Simulation summary

CeEuNi2Sn4 (Amm2) was studied in DFT-r2SCAN, where its total magnetic moment per atom equals 0.00 μ_B/atom.
Within DFT-r2SCAN, the Sc-Ni-In compound Sc$_{2}$Ni$_{9}$In (R$\bar{3}$m) is found to have a total magnetic moment per atom of 0.17 μ_B/atom.
Within r2SCAN+rVV10, Cs$_{2}$Gd$_{2}$SeS$_{3}$ (P3m1) is found to have a total magnetic moment per atom of 0.00 μ_B/atom.
Within r2SCAN+U, hexagonal CsMnF3 (P63/mmc) is found to have a total magnetic moment per atom of 0.00 μ_B/atom.
Within DFT-r2SCAN, Cu$_{6}$FeGeSe$_{8}$ (F$\bar{4}$3m) is found to have a total magnetic moment per atom of 0.15 μ_B/atom.
the lanthanum rhodium germanide La$_{6}$RhGe$_{2}$ (P$\bar{6}$2m) was studied in DFT-r2SCAN, where its total magnetic moment per atom equals 0.08 μ_B/atom.
Within DFT-r2SCAN, the Ti-Fe-Ga compound Ti$_{5}$Fe$_{4}$Ga (P4/mmm) is found to have a total magnetic moment per atom of 0.19 μ_B/atom.
the strontium neptunium vanadium oxide SrNpVO$_{6}$ (P312) was studied in DFT-r2SCAN, where its total magnetic moment per atom equals 0.22 μ_B/atom.
Within DFT-r2SCAN, Al2CrS4 (Imma) is found to have a total magnetic moment per atom of 0.00 μ_B/atom.
the Ce-Mn-Ni compound CeMnNi$_{4}$ (F$\bar{4}$3m) was studied in DFT-r2SCAN, where its total magnetic moment per atom equals 0.84 μ_B/atom. Measurements on it find a saturation moment per atom of 0.8233 μB (cubic MgCu4Sn-type, 2 K, magnetization).
Sr2CeCrO6 (#14) was studied in r2SCAN+U, where its total magnetic moment per atom equals 0.20 μ_B/atom.
the rubidium palladium oxide Rb$_{3}$Pd$_{2}$O$_{6}$ (R$\bar{3}$) was studied in DFT-r2SCAN, where its total magnetic moment per atom equals 0.09 μ_B/atom.
Within DFT-r2SCAN, Ni3Pt13 (Amm2) is found to have a total magnetic moment per atom of 0.43 μ_B/atom.
Within DFT-r2SCAN, YNp2O6 (P-3m1) is found to have a total magnetic moment per atom of 0.56 μ_B/atom.
the iridium fluoride IrF$_{5}$ (C2/c) was studied in r2SCAN+rVV10, where its total magnetic moment per atom equals 0.00 μ_B/atom.
Within DFT-r2SCAN, Li3ScNp2Se6 (C2/m) is found to have a total magnetic moment per atom of 0.67 μ_B/atom.